Simulation summary

kesterite Cu2ZnGeS4 in I-4 was studied in DFT-PBEsol, where its m_e* equals 0.12 m₀.
TiCoBi in F-43m was studied in PET-OMat-S (machine-learned potential), where its bulk modulus K equals 126 GPa.
Within PBEsol+SOC, beta-USi2 (+1% biaxial strain in the (10-10) plane) is found to have a net spin moment of 0.35 μB per atom.
Within EAM (force field), Ti4Mo in I4/m (+1.5% uniaxial strain along [100]) is found to have a V/N of 17.3 A^3/atom.
Within PET-OMat-S (machine-learned potential), Cs3MnCl5 in I4/mcm is found to have a second-order elastic constant C44 of 7.71 GPa, a ν_VRH of 0.281, a v_L (polycrystal) of 2.406 km/s, a polycrystalline transverse sound velocity of 1.327 km/s and a Debye temperature from elastic constants of 131.9 K.
CeAs5 in P2_1/m was studied in DFT-HSE06, where its density of states N(E) averaged over approximately E_F ± 0.4 eV equals 0.154 states/eV per atom, its DOS spin polarization near E_F equals 6.24 % and its largest single-site spin moment (m_max) equals 0.975 μ_B.
Ca3FeRuSe8 in R3m was studied in AM05+U, where its net spin moment equals 0.30 μB per atom.
Within DFT-r2SCAN, CH6BF4N3 in R3m (at 1 GPa) is found to have a theoretical min. direct gap of 6.329 eV. In the lab, CH6BF4N3 (R3m) at ambient pressure shows an optical gap of 6.42 eV (UV transmission cut-off edge).
Within PET-OMat-S (machine-learned potential), NbCr3C4 in Pm-3m (-3% biaxial strain in the (001) plane) is found to have a total energy per atom referenced to zero strain of 27.02 meV atom⁻¹ and a mean in-plane stress (negative in compression) of -17.21 GPa.
Within DFT-HSE06, CrS2 in Fd-3m is found to have a theoretical E_g of 0.00 eV.
Al2Ni in I41/amd was studied in DFT-r2SCAN, where its V/N equals 13.9 A^3/atom.
Cd4HgS4Te in Cm was studied in DFT-PBEsol (remark: doubtful: the gap is so narrow that the bands may be crossed or inverted), where its theoretical min. direct gap equals 0.110 eV.